With DFT (PBE), we obtain for the (11-20) surface of CoFe (P-6m2) (6.2 Å film) (remark: not the ground state) a largest local spin magnetic moment μ_spin of 2.892 Bohr magnetons.

With DFT (PBE), we obtain for a neutral missing Ge atom (site 1 of 2) in tetragonal HfZrGe2O8 (I-4, No. 82) (simulation box of 24 atoms) (remark: doubtful) a largest local spin magnetic moment μ_spin of 0.660 Bohr magnetons.

With PW91, we obtain for tetragonal K4IrO4 (I4/m, No. 87) a largest local spin magnetic moment μ_spin of 1.567 Bohr magnetons.

Calculations on tetragonal W2NiAl5 (P4/mmm, No. 123) with DFT (PBEsol) yield a largest local spin magnetic moment μ_spin of 0.161 Bohr magnetons.

Calculations on A-site-ordered perovskite calcium copper titanate with DFT (PBEsol) (remark: doubtful) yield a largest local spin magnetic moment μ_spin of 0.001 Bohr magnetons. Experiment gives CaCu3Ti4O12 (Im-3) an ordered moment of 0.796 μB (for Cu, at 2 K, by neutron diffraction, on a single crystal).

With DFT (PBEsol), we obtain for Nb substituting for Zr in ZrO2 (Pca21) (25% Nb) (remark: doubtful) a largest local spin magnetic moment μ_spin of 0.623 Bohr magnetons.

Calculations on a (001)-oriented monoclinic HfVO4 surface (P21, No. 4) (5.0 Å thick) with DFT (r2SCAN) yield a largest local spin magnetic moment μ_spin of 0.843 Bohr magnetons.

With WC, we obtain for Fe2Se3O9 (P63/m) (remark: not the ground state) a largest local spin magnetic moment μ_spin of 3.943 Bohr magnetons.

Calculations on Si substituting for As in SbAsF6 (Pm) (1 in 4) with PBE+D3(BJ) (remark: doubtful) yield a largest local spin magnetic moment μ_spin of 0.350 Bohr magnetons.

With DFT (LDA), we obtain for a (001)-oriented monoclinic nickel tungstate surface (9.7 Å thick) a largest local spin magnetic moment μ_spin of 1.471 Bohr magnetons.

Calculations on a nanosheet of orthorhombic CrAlO2Cl2 (Pmm2, No. 25) (1 layer thick) with DFT (r2SCAN) yield a largest local spin magnetic moment μ_spin of 2.897 Bohr magnetons.

With WC, we obtain for rhombohedral copper chromium disulfide (R3m, No. 160) (biaxially strained by +3% in the (0001) plane) a largest local spin magnetic moment μ_spin of 2.693 Bohr magnetons. Experimentally, unstrained CuCrS2 (R3m) has an ordered moment of 2.37 μB (for Cr, by neutron diffraction).

With DFT (r2SCAN), we obtain for a Br-for-S substitution in trigonal WMoSTe3 (P3m1, No. 156) (+2.4% biaxial strain in the (0001) plane (indexed on the ordered cell), 1 in 4) a largest local spin magnetic moment μ_spin of 0.577 Bohr magnetons.

Calculations on beta-CrPO4 (Cmcm) with PBEsol+U (remark: not the ground state) yield a largest local spin magnetic moment μ_spin of 2.887 Bohr magnetons. As measured, it has an ordered moment of 2.5 μB (β, CrVO4 type, for Cr, neutron diffraction).

Calculations on MgCuO3 (R-3) with rev-vdW-DF2+U yield a largest local spin magnetic moment μ_spin of 0.493 Bohr magnetons.

Calculations on a neutral missing As atom (site 3 of 6) in trigonal In5AlAs6 (P3m1, No. 156) (simulation box of 36 atoms) with DFT (r2SCAN) yield a largest local spin magnetic moment μ_spin of 0.074 Bohr magnetons.

With DFT (PBE), we obtain for a neutral N interstitial in GeSi5N8 (Pm) (28-atom cell) (remark: doubtful) a largest local spin magnetic moment μ_spin of 0.550 Bohr magnetons.

Calculations on a (0001)-oriented ilmenite nickel(II) titanate surface (R-3, No. 148) (4.5 Å thick) with DFT (r2SCAN) (remark: not the ground state) yield a largest local spin magnetic moment μ_spin of 1.614 Bohr magnetons.

With PW91, we obtain for monoclinic Na2FeCoF6 (C2/m, No. 12) a largest local spin magnetic moment μ_spin of 3.672 Bohr magnetons.

Calculations on stannite Cu2MnSnS4 (I-42m) with hybrid DFT (HSE06) yield a largest local spin magnetic moment μ_spin of 4.253 Bohr magnetons. Measurements on it find an ordered moment of 4.28 μB (single crystal, for Mn, 2 K, single-crystal neutron diffraction).

With DFT (PBEsol), we obtain for a neutral H interstitial defect in low cristobalite (silica) (simulation box of 24 atoms) (remark: doubtful) a largest local spin magnetic moment μ_spin of 0.365 Bohr magnetons.

With revTPSS, we obtain for neutral interstitial N in tetragonal Ti5SiN8 (I-4, No. 82) (simulation box of 28 atoms) a largest local spin magnetic moment μ_spin of 0.206 Bohr magnetons.

With optB88-vdW, we obtain for orthorhombic VNbO4 (Imm2, No. 44) a largest local spin magnetic moment μ_spin of 1.612 Bohr magnetons.

With DFT (PBEsol), we obtain for a Ti-for-In substitution (4-fold site) in trigonal In2CS (P3m1, No. 156) (+1% biaxial strain in the (0001) plane (indexed on the ordered cell), 1 in 18) a largest local spin magnetic moment μ_spin of 0.434 Bohr magnetons.

With DFT (PBEsol), we obtain for FeTa2O6 (P42/mnm) a largest local spin magnetic moment μ_spin of 3.558 Bohr magnetons. As measured, it has an ordered moment of 4.08 μB (for Fe).

With optB88-vdW, we obtain for a (001)-oriented monoclinic NiNbO4 surface (P2/c, No. 13) (7.5 Å thick) a largest local spin magnetic moment μ_spin of 0.773 Bohr magnetons.

Calculations on a neutral Bi vacancy in Na3BiO4 (P2/c) (32-atom cell) with DFT (r2SCAN) (remark: doubtful) yield a largest local spin magnetic moment μ_spin of 0.822 Bohr magnetons.

With DFT (PBEsol), we obtain for a (100)-oriented orthorhombic TiVO4 surface (Pmn21, No. 31) (3.7 Å thick) a largest local spin magnetic moment μ_spin of 0.564 Bohr magnetons.

Calculations on a nanosheet of CdCl2-type nickel(II) chloride (N = 3 layers) with LDA+U yield a largest local spin magnetic moment μ_spin of 1.658 Bohr magnetons.

Calculations on rhombohedral Ni2HfTiO6 (R3, No. 146) with LDA+U yield a largest local spin magnetic moment μ_spin of 1.719 Bohr magnetons.

Calculations on a neutral missing Sc atom in trigonal YScInN3 (P3m1, No. 156) (simulation box of 24 atoms) with DFT (PBEsol) yield a largest local spin magnetic moment μ_spin of 0.159 Bohr magnetons.

With DFT (r2SCAN), we obtain for a sheet of MnPtS4 (P2/m) (1 layer) a largest local spin magnetic moment μ_spin of 3.176 Bohr magnetons.